Compound  Space group  Method  Result  experimental value
C16H24Cl4CuN2  C2  r2SCAN+rVV10  mean atomic volume 10.4 Å³ per atom  volume = 11.25 Å³/atom (293 K, diffraction)
SrRh3C  Pm-3m  DFT-r2SCAN  rhodium site moment 0.19 Bohr magnetons  -